Simulation summary

LiBO₂ [#92] by G0W0 with the Bethe-Salpeter equation (from r²SCAN) => calculated optical bandgap at the G0W0/BSE level 10.12 eV, G0W0-BSE energy of the first direct exciton 10.12 eV, calculated E_b of the optical-gap exciton 1.08 eV; vs experiment: LiBO2 (P21/c): optical gap = 7.56 eV (vacuum-UV transmission cutoff)